First-principles data

compound; space group; case; functional; result; experiment
monoclinic HfLuSbO₆; P2/c; -; r2SCANh; magnetic moment per atom 0.00 μB/atom; -
tetragonal Sn₂IrRhZr₂; P-4m2; -; r²SCAN; "density 9.28 g/cm^3; decomposition energy (negative if stable) 29 meV per atom; cohesive energy of the solid 5.88 eV per atom; DOS(EF) 1.58 per eV per atom"; -
orthorhombic Pd₂FeTe₂; Ibam; spin-restricted; r²SCAN; V/N 18.4 Å3/atom; -
Rb2Pt3S4; Fmmm; -; PBE; "density 6.13 g/cm^3; decomposition energy (negative if stable) -12 meV per atom; cohesive energy of the solid 4.11 eV per atom"; -
Rb2HgNiF6; Fm-3m; -; r²SCAN; magnetic moment per atom 0.00 μB/atom; -
NaInSe2; I-42d; -; HSE06; "theoretical direct band gap 2.40 eV; density 3.98 g/cm^3; decomposition energy (negative if stable) -47 meV per atom"; -
rhombohedral Re₂Hg₃O₈S₂; R-3m; -; HSE06; magnetic moment per atom 0.00 μB/atom; -
trigonal BiSrKF₆; P3; -; HSE06; "theoretical direct band gap 7.10 eV; density 5.39 g/cm^3; decomposition energy (negative if stable) 5 meV per atom"; -
orthorhombic potassium tin iodide; Cmcm; -; r²SCAN; bulk modulus 17 GPa; -
cubic NbGaRa₂O₆; Fm-3m; -; r²SCAN; magnetic moment per atom 0.00 μB/atom; -
ZnMnO2; Cm; -; r2SCAN+U; "density 5.05 g/cm^3; decomposition energy (negative if stable) 17 meV per atom"; -
orthorhombic AgTlSe; Pnma; -; r2SCAN+rVV10; heat of formation -0.30 eV per atom; formation enthalpy = -74.3 kJ/mol (298 K, EMF)